Simulation summary

As measured, Ga2Se3 (α, sphalerite, F-43m) has a smallest direct gap of 2.1 eV. As measured, Ga2Se3 (β, Cc) has a band gap of 2.04 eV (77 K, indirect, electroabsorption). According to GW (G₀W₀@r²SCAN), Ga2Se3 (I41md) has a calculated lowest direct bandgap of 3.33 eV, a VBM quasiparticle weight Z of 0.78, a QP weight at the CBM of 0.80, a calculated E_g (with SOC) of 3.24 eV and a calculated minimum direct band gap with spin-orbit coupling of 3.24 eV.
According to r²SCAN, Cs1 H6 Pb1 Rh1 (P3m1, trigonal) has a calculated energy band gap of 2.20 eV.
At the r²SCAN level, B4 Sc1 Y1 (Immm, orthorhombic) shows a real part ε_1 of the complex permittivity for 633 nm light of 6.6 and an imaginary part of the dielectric constant at a wavelength of 633 nm of 7.4.
According to r²SCAN, NdIr2Ge2 (P4/nmm) has a Ge 4p orbital occupancy per atom of 2.8 and a centroid of the occupied Ge 4p PDOS (E_F = 0) of -4.01 eV.
At the r²SCAN level, As4 Co1 La2 Pd3 (P-4m2, tetragonal) shows an abs(C_Q) for Co of 38.3 MHz and a max. NQR freq. (Co) of 8.20 MHz.
According to r²SCAN shifted to the HSE06 gap, Cd1 F8 Tl2 (C2/m, monoclinic) has an E_onset (direct absorption, α = 1/μm) of 4.25 eV, a calculated absorption onset energy minus bandgap of 0.66 eV, an E_onset (direct absorption, α = 10/μm) of 5.06 eV, an optical absorption coefficient for vertical transitions at a wavelength of 589 nm of 0.00 per μm and a photovoltaic efficiency limit of a 0.5 μm film from direct optical transitions of 0.1 %.
At the r²SCAN+rVV10 level, the 119Sn nuclear gamma resonance (NGR) spectrum of Ba2 Mn1 Se5 Sn1 (Cmc21, orthorhombic) shows a Sn isomer shift relative to CaSnO3 or SnO2 of 1.71 mm/s, a Sn Mössbauer ΔE_Q of 0.59 mm/s, a Sn-site V_zz of -6.31 ×10²¹ V/m² and a tin electric field gradient (EFG) asymmetry parameter of 0.92.
As measured, Hf1 La1 N1 O2 (Pnma) has a band gap of 3.35 eV. At the r²SCAN level, Hf1 La1 N1 O2 (I212121, orthorhombic) shows a calculated lowest direct bandgap of 3.08 eV and a calculated E_g (with SOC) of 2.86 eV.
According to r²SCAN+rVV10, Br7 Ga1 Rb4 (C2, monoclinic) has a Ga-site V_zz of 11.2 ×10²¹ V/m², a gallium electric field gradient (EFG) asymmetry parameter of 0.17, an abs(C_Q) for Ga of 46.1 MHz and a max. NQR freq. (Ga) of 23.2 MHz.
According to r²SCAN, Ba1 Fe1 Ga2 Zn1 (P4/mmm, tetragonal) has an imaginary dielectric function ε_2 (interband only) at 0.5 eV of 25, an imaginary dielectric function ε_2 (interband only) at 0.75 eV of 24, an imaginary dielectric function ε_2 (interband only) at 1 eV of 15, an imaginary dielectric function ε_2 (interband only) at 1.25 eV of 17, an imaginary dielectric function ε_2 (interband only) at 1.5 eV of 17 and an imaginary dielectric function ε_2 (interband only) at 2 eV of 22.
According to r²SCAN+rVV10, Bi2AsS (R-3m) (remark: elastically unstable) has a stiffness coefficient c11 of 90.6 GPa, a stiffness coefficient c12 of 51.4 GPa, a stiffness coefficient c13 of 62.5 GPa, a stiffness coefficient c33 of 117 GPa, a stiffness coefficient c44 of 28.9 GPa and a stiffness coefficient c14 of 25.7 GPa.
At the r²SCAN level, Lu6Cu23 (Fm-3m) shows a reflectivity for light of wavelength 450 nm of 57 %, a reflectivity for light of wavelength 550 nm of 62 %, a reflectivity for light of wavelength 633 nm of 65 % and a reflectivity for light of wavelength 650 nm of 68 %.
According to r²SCAN, Hf1 O8 Sr1 V2 (C2/m, monoclinic) has a stiffness coefficient c11 of 72.3 GPa, a stiffness coefficient c12 of 43.7 GPa, a stiffness coefficient c13 of 28.6 GPa, a stiffness coefficient c22 of 168 GPa, a stiffness coefficient c23 of 56.1 GPa and a stiffness coefficient c33 of 110 GPa.
According to r²SCAN, Co1 Ni15 (P4/mmm, tetragonal) has a partial DOS of Co 3d states at E_F per eV and Co atom of 0.89 and a partial DOS of Ni 3d states at E_F per eV and Ni atom of 1.01.
According to r²SCAN, ordered SrSn0.5Ge0.5 (Amm2, orthorhombic) has a bulk modulus of 39 GPa.
At the HSE level, Al5 S8 (F-43m, cubic) shows a maximum magnitude of the atomic-sphere moment μ(S) of 0.16 μB.
Measurements on La3InS6 (P21212) find a volume of 24.05 Å³/atom (diffraction). At the r²SCAN+rVV10 level, La3InS6 (Cmc21) shows a volume per atom of 26.7 Å3/atom.
At the HSE level, In1 O5 Sr2 Zn1 (Cmc21, orthorhombic) shows a maximum magnitude of the atomic-sphere moment μ(O) of 0.54 μB.
According to r²SCAN, Mo1 Si1 V1 (P-62m, hexagonal) has a wavelength at the reflectance minimum of 480 nm and a minimum reflectance of the dip of 50 %.
In experiments on Ca2Os2O7 (Imma), the volume is 12.22 Å³/atom (diffraction). According to r²SCAN, Ca2Os2O7 (Fd-3m) has a volume per atom of 12.2 Å3/atom.
At the r²SCAN level, Th2Se5 (Pbcn) shows a hole eff. mass (a direction) of 0.14 m0, a hole eff. mass (c direction) of 0.15 m0 and a hole effective mass along b of 6.8 m0.
According to r²SCAN, Ca3 Ge4 La3 (Amm2, orthorhombic) has a La 5d orbital occupancy per atom of 2.3, a centroid of the occupied La 5d PDOS (E_F = 0) of -1.49 eV, a La 4f orbital occupancy per atom of 0.1, a centroid of the occupied La 4f PDOS (E_F = 0) of -1.05 eV, a Ge 4s orbital occupancy per atom of 1.5 and a centroid of the occupied Ge 4s PDOS (E_F = 0) of -7.87 eV.
According to r²SCAN+rVV10, C16H13BrO2S (P-1) has a volume per atom of 10.0 Å3/atom.
Measurements on Ba1 O3 U1 (phase not stated) find a formation enthalpy of -1690 kJ/mol, or -3.5031 eV/atom (298.15 K). At the r²SCAN+U level, Ba1 O3 U1 (Imma, orthorhombic) shows a heat of formation of -3.44 eV per atom.
According to r²SCAN+rVV10, Ba3 Bi2 Pd1 (Pnma, orthorhombic) has a Bader volume averaged over Ba sites of 31.6 Å3, a Bader volume averaged over Pd sites of 28.5 Å3 and a Bader volume averaged over Bi sites of 50.3 Å3.
According to r²SCAN, Pd5 V1 (Amm2, orthorhombic) has a partial DOS of V 3d states at E_F per eV and V atom of 1.81 and a partial DOS of Pd 4d states at E_F per eV and Pd atom of 0.59.
At the r²SCAN level, Hf3 N8 Sc4 Zr1 (R-3m, rhombohedral) shows a bare plasma frequency ω_pl of 6.32 eV, an rms band velocity at the Fermi level of 8.86 ×10⁵ m/s, a bulk resistivity × electron mean free path of 11.3 ×10⁻¹⁶ Ω m², an ω_p,min of 6.21 eV, a maximum Drude plasma frequency of 6.38 eV and a product of resistivity and electron mean free path along the most favourable axis of 11.2 ×10⁻¹⁶ Ω m².
At the r²SCAN level, Ir2 La5 (C2/c, monoclinic) shows a La 5d orbital occupancy per atom of 2.2, a centroid of the occupied La 5d PDOS (E_F = 0) of -1.78 eV, a La 4f orbital occupancy per atom of 0.2, a centroid of the occupied La 4f PDOS (E_F = 0) of -1.88 eV, an Ir 5d orbital occupancy per atom of 7.9 and a centroid of the occupied Ir 5d PDOS (E_F = 0) of -2.72 eV.
According to r²SCAN+rVV10, K1 Pm1 Se2 (R-3m, rhombohedral) has a volume per atom of 30.0 Å3/atom.
At the r²SCAN level, Ca1 F6 In1 Rb1 (Imma, orthorhombic) shows an average Rb Bader charge of 0.95 e, an average Ca Bader charge of 1.68 e, an average In Bader charge of 2.20 e and an average F Bader charge of -0.81 e.
According to r²SCAN, Ge1 O6 Ru1 Tl1 (P312, trigonal) has a Ge 4p orbital occupancy per atom of 0.9, an occupied Ge 4p band center relative to the valence band maximum of -5.07 eV, a Ru 4d orbital occupancy per atom of 5.5, an occupied Ru 4d band center relative to the valence band maximum of -4.04 eV, an O 2p orbital occupancy per atom of 4.9 and an occupied O 2p band center relative to the valence band maximum of -3.23 eV.
According to r²SCAN+rVV10, Cl6 In1 K2 Na3 (C2/m, monoclinic) has an average K Bader charge of 0.84 e, an average Na Bader charge of 0.88 e, an average In Bader charge of 0.76 e and an average Cl Bader charge of -0.85 e.